When a Nb atom occupying a Zr lattice site (NbZr) (site 4 of 4) in ordered Hf₀.₂₅Zr₀.₅Ti₀.₂₅Si (#6) (25% Nb doping) is calculated with PBE, the density of states within about 0.4 eV of the Fermi level is 0.372 states/eV per atom.
When Si2GeO6 (C2) is calculated with HSE06@PBE, the theoretical widest gap near the Fermi level is 6.690 eV and the theoretical gap between filled and empty levels is 6.690 eV.
We ran PBEsol on an atomically thin sheet of iron(II) selenide (remark: doubtful) and found that its density of states within about 0.4 eV of the Fermi level is 0.725 states/eV per atom.
When a neutral Al antisite on the As site (AlAs) (site 1 of 3) in Al₃PAs₂ (#21) (24-atom supercell, elemental reference states) is calculated with revPBE+D3 (remark: doubtful: it includes the strain energy of another functional's geometry), the formation energy is 3.61 eV.
When Sn₄Ge₈SeS₃Te₈ (#156) is calculated with PBE, the density is 5.609 g/cm³, the mean distance to the nearest neighbour is 2.814 Å, the lattice constant a is 8.406 Å, the lattice constant c is 10.89 Å, the mean distance from Se to its 6 nearest neighbours is 2.978 Å and the mean distance from S to its 6 nearest neighbours is 2.943 Å.
When a (100)-oriented AuBiTe₄ surface (#10) (thickness t = 11.7 Å) is calculated with PBE (remark: doubtful: it includes the strain energy of another functional's geometry), the surface energy is 0.18 J/m².
When ordered Hf₀.₅Zr₀.₅ (#187) is calculated with PBE, the lattice constant a is 3.214 Å and the lattice constant c is 5.122 Å.
We ran PBEsol on a (100)-oriented CoNiAl₂ surface (#51) (thickness t = 4.0 Å) and found that its mean distance to the nearest neighbour is 2.445 Å, its distance between the film's outermost nuclei is 2.335 Å and its shortest distance between two atoms is 2.430 Å.
We ran r²SCAN+rVV10 on a neutral missing Te atom (VTe) (next to 3 Sb) in BiSb₃S₃Te₃ (#8) (30-atom supercell, elemental reference states) (remark: doubtful: it includes the strain energy of another functional's geometry) and found that its formation energy is 1.33 eV.
When an atomically thin sheet of NbSn₃S₈ (#164) (1 monolayer) is calculated with PBE+D3(BJ), the work function is 5.82 eV.
We ran r²SCAN on the (11-20) surface of Al5P3As2 (R3m) (7.9 Å film) and found that its ionization potential is 5.87 eV.
We ran MS2 on the (10-10) surface of wurtzite AlN (P63mc) (5.4 Å film) and found that its ionization potential is 5.74 eV. In experiments on AlN (P63mc), the ionisation energy is 9.5 eV (air-exposed epitaxial film, unchanged after sputter and anneal, synchrotron ARUPS).
We ran r²SCAN on ordered AlSb₀.₇₅As₀.₂₅ (#215) and found that its volume is 27.8 Å³ per atom.
We ran SCAN on a sheet of MoSSe (P3m1) (2 layers) and found that its ionization potential is 6.02 eV.
When a (0001)-oriented omega-phase zirconium surface (thickness t = 5.2 Å) is calculated with PBE, the mean distance to the nearest neighbour is 2.893 Å, the distance between the film's outermost nuclei is 2.808 Å and the shortest distance between two atoms is 2.808 Å.
When a neutral O interstitial in GaAl2N3 (Cm) (36-atom cell) is calculated with PBEsol, the largest shift of a host atom is 0.551 Å.
When the (11-20) surface of Ag2BrI (R3m) (6.7 Å film) is calculated with PBE (remark: doubtful: it includes the strain energy of another functional's geometry), the surface energy is 0.03 J/m².
We ran PBEsol on Ni₃Sn₄ (#12) and found that its formation energy is -0.30 eV per atom. In experiments on it, the formation enthalpy is -168 kJ/mol.
When a neutral B vacancy in AlBNP (P3m1) (36-atom cell) is calculated with PBE0, the theoretical widest gap near the Fermi level is 0.600 eV and the theoretical gap between filled and empty levels is 0.000 eV.
We ran PBE0@PBE on the (100) surface of SrZnPF (P4/nmm) (4.0 Å film) and found that its theoretical smallest direct gap is 2.814 eV.
When CoRu₇Ge₄Si₄ (#1) (dopants on mutually distant sites) is calculated with PBE+rVV10L, the theoretical gap between filled and empty levels is 0.000 eV.
We ran PBEsol on a Zr atom occupying a Ta lattice site (ZrTa) in tantalum disilicide (#151) (on 1 of 9 sublattice sites) and found that its density of states within about 0.4 eV of the Fermi level is 0.289 states/eV per atom.
When TlPbPS₄ (#62) is calculated with PBEsol, the lattice constant a is 12.40 Å, the lattice constant b is 6.503 Å and the lattice constant c is 8.509 Å. In the lab, it shows a = 12.098, b = 6.582, c = 8.809 Å (293 K, diffraction, on the paper's own axes).
We ran PBEsol on the (11-20) surface of Ti2Sn (P63/mmc) (9.4 Å film) and found that its mean distance to the nearest neighbour is 2.757 Å, its distance between the film's outermost nuclei is 7.721 Å and its shortest distance between two atoms is 2.723 Å.